Simulation summary

Calculations on AsBaGeRh2 in I4mm with DFT-LDA (remark: doubtful: it includes the strain energy of another functional's geometry) yield an E_form of -0.8 eV per atom.

With DFT-LDA, we obtain for AlIn3NP3 in Pmm2 an electronic density of states near the Fermi level (within about 0.2 eV) of 0.037 states/eV per atom.

Calculations on AlLaNi in C2/m with DFT (PBEsol) (remark: without LO-TO splitting) yield a highest optical phonon frequency at Γ of 316 cm-1.

With PET-MAD-S 1.6 (machine-learned potential), we obtain for BeCd3TeS3 in R3m a lowest zone-center optical phonon frequency (negative if imaginary) of 47.38 cm-1.

Calculations on AsLa2NbO8 in I-4m2 with revM11 yield a calculated band gap of 11.6 eV.

Calculations on Hg3STe3Zn in R3m (+2.4% biaxial strain parallel to (11-20), zero out-of-plane strain) with HSE06 hybrid DFT yield a calculated lowest direct band-gap energy E_dir of 0.371 eV, an elastic strain energy of 10.94 meV atom⁻¹ and a ⟨σ∥⟩ (tension positive) of 2.214 GPa.

With HSE06 hybrid DFT, we obtain for Fe2Se3 in R-3c (remark: without LO-TO splitting) a highest optical phonon frequency at Γ of 346 cm-1.

With optPBE-vdW, we obtain for Ga6Sr in P4/mmm an average volume per atom of 22 Å³ per atom.

With HSE06 hybrid DFT, we obtain for MgAuAgIn in F-43m an average volume per atom of 19 Å³ per atom.

Calculations on AlOs6Si in P4/mmm with r2SCAN meta-GGA yield an electronic density of states near the Fermi level (within about 0.2 eV) of 1.408 states/eV per atom.

Calculations on rhombohedral GaLaO3 in R-3c with DFT (PBEsol) (remark: without LO-TO splitting) yield a highest optical phonon frequency at Γ of 696 cm-1.

With MACE-MPA-0 (machine-learned potential), we obtain for CuGa2Ir2Ti2V in P-4m2 a C44 of 101.8 GPa, a polycrystalline Poisson's ratio ν (Hill average) of 0.330, a vL (polycrystal) of 5.178 km s⁻¹, a transverse sound velocity vt of the polycrystalline aggregate of 2.608 km s⁻¹ and a Debye temperature (elastic) of 358.5 K.

With DFT (PBEsol), we obtain for Cd4Hg2SeTe5 in P3m1 a lowest zone-center optical phonon frequency (negative if imaginary) of 15.95 cm-1.

Calculations on INa2O6Sc in R-3 with MACE-MPA-0 (machine-learned potential) yield a VRH shear modulus G of 55.16 GPa, an isotropic Young's modulus in the Voigt–Reuss–Hill (VRH) scheme of 139.8 GPa, a C11 of 195.9 GPa, a C12 of 59.24 GPa, a C13 of 54.11 GPa and a C33 of 175.4 GPa.

With optB88-vdW, we obtain for O3Te in P6_322 an average volume per atom of 11 Å³ per atom. In experiments on O3Te (R-3c), the volume is 11.35 Å³/atom (diffraction).

With rev-vdW-DF2, we obtain for CdO in Fm-3m (-0.75% isotropic strain within the (110) plane) an average volume per atom of 13 Å³ per atom. As measured, unstrained CdO (Fm-3m) has a volume of 12.95 Å³/atom (diffraction).

With r2SCAN meta-GGA, we obtain for Mg2SiO4 in Cmc21 (+1.2% biaxial strain in the (001) plane) (remark: without LO-TO splitting) a highest optical phonon frequency at Γ of 899 cm-1. As measured, unstrained Mg2SiO4 (Fd-3m) has a highest zone-centre phonon of 834 cm⁻¹ (Raman).

With PET-OMat-S (machine-learned potential), we obtain for Pt2RhSn in P4/mmm (ε_[110] = -1.2%, uniaxial) a lowest zone-center optical phonon frequency (negative if imaginary) of 86.16 cm-1.

Calculations on KFeO6Cl in P312 with DFT (PBEsol) yield a bulk modulus of 69 GPa.

With PET-OMat-S (machine-learned potential), we obtain for Au2BaGaZn in I-4m2 an E_form of -0.5 eV per atom.

Calculations on HgMg3O4 in Pmm2 with DFT (PBEsol) yield an electronic density of states near the Fermi level (within about 0.2 eV) of 0.040 states/eV per atom.

Calculations on Mo4W5 in I4/mmm with DFT (PBEsol) yield an average volume per atom of 16 Å³ per atom.

Calculations on Al2In2PSb3 in R3m (-1% isotropic strain within the (0001) plane) with DFT (PBEsol) yield an average volume per atom of 29 Å³ per atom.

With vdW-DF3-opt2, we obtain for AgCu in Pm-3m (on the lattice of PdCu) (remark: doubtful) an average vF of 11.09 10⁵ m/s.

Calculations on Nb2Ni in I4/mcm with HSE06 hybrid DFT yield an average volume per atom of 15 Å³ per atom.

Calculations on Cu2GaBTe4 in I-4 (+1% uniaxial strain along [100]) with DFT (PBEsol) yield a calculated band gap of 0.7 eV.

With MACE-MPA-0 (machine-learned potential), we obtain for NbTiZn in Imm2 (remark: doubtful: it relaxed to a cell whose proportions differ from the given one's by over 8%) an average volume per atom of 17 Å³ per atom.

Calculations on Al2As3B in I-4m2 (at p = 2 GPa) with PBEsol on HSE06 bands+SOC yield an electron mobility averaged over all directions at 300 K of 458.4 cm2/V·s, a μn (⊥ c, T = 300 K) of 617.9 cm2/V·s, an electron mobility (∥ c, 300 K) of 139.2 cm2/V·s, a directionally averaged hole mobility at 300 K of 698.0 cm2/V·s, a hole mobility within the (001) plane at 300 K of 759.8 cm2/V·s and a c-axis μp at 300 K of 574.5 cm2/V·s.

Calculations on GaIn3Se4 in R3m (+3% biaxial strain parallel to (0001), zero out-of-plane strain) with evGW0@r²SCAN yield a calculated band gap of 0.8 eV.

With HSE06 hybrid DFT, we obtain for T′-phase CuLa2O4 an electronic density of states near the Fermi level (within about 0.2 eV) of 0.085 states/eV per atom.

With GFN1-xTB (tight binding), we obtain for Al2AsGaP2 in I-4m2 (+1.5% isotropic strain within the (001) plane) an average volume per atom of 22 Å³ per atom.

Calculations on MgPd3 in I4/mmm with r²SCAN-L yield an average volume per atom of 16 Å³ per atom.